First-principles data

Compound	Space group	System	Theory	Remark	top zone-centre optical mode [cm⁻¹]	expt.
tetragonal SnZnTe2	P-4m2	-	PBEsol	without LO-TO splitting	160	-
fluorite-type PtSn2	Fm-3m	-	PET-OMat-S (machine-learned potential)	without LO-TO splitting	129	-
BN	P63/mmc	-0.5% biaxial strain in the (0001) plane	rVV10	without LO-TO splitting	1358	unstrained BN (hexagonal, AA' stacking, P63/mmc): highest zone-centre phonon 1366 cm⁻¹ (Raman spectroscopy)
orthorhombic Au3AgCu4Sn4	Amm2	-	SevenNet-l3i5 (machine-learned potential)	without LO-TO splitting	179	-
rhombohedral AlGaZnO4	R3m	-	PET-MAD-S 1.6+D3(BJ) (machine-learned potential)	without LO-TO splitting	759	-
tetragonal AlAsO4 (aluminum orthoarsenate)	I-4	-	PBE	without LO-TO splitting	933	-
zinc-blende gallium monoarsenide	F-43m	ε_biax = +3% in the (001) plane	SevenNet-0 (machine-learned potential)	without LO-TO splitting	213	unstrained GaAs (F-43m): highest zone-centre phonon 268.2 cm⁻¹ (far-infrared ellipsometry)
1T-HfSe2	P-3m1	-	PBE+D3(BJ)	without LO-TO splitting	220	-
rock-salt yttrium(III) phosphide	-	-	LDA	without LO-TO splitting	264	-
rhombohedral ordered Sn0.5Si0.5O2	R-3m	-	PBEsol	without LO-TO splitting	1166	-
tetragonal ZrSiO4 (zirconium(IV) silicate)	I41/a	fixed ZrGeO4 cell	PBEsol	without LO-TO splitting	799	unstrained ZrSiO4 (I41/a): highest zone-centre phonon 887 cm⁻¹ (298 K, Raman)
trigonal InGaSSe	P3m1	-	LDA	without LO-TO splitting	315	-
orthorhombic SrHgPI	Pmm2	-	r²SCAN+D3(BJ)-ATM	without LO-TO splitting	336	-
Fe3CoNi8	P2/m	-	MEAM (force field)	without LO-TO splitting	305	-
orthorhombic La2Co3Cu3	Pmmm	-	PET-OMat-S (machine-learned potential)	without LO-TO splitting	197	-
orthorhombic Sn3Sb	Pmmm	-	PBEsol	without LO-TO splitting	133	-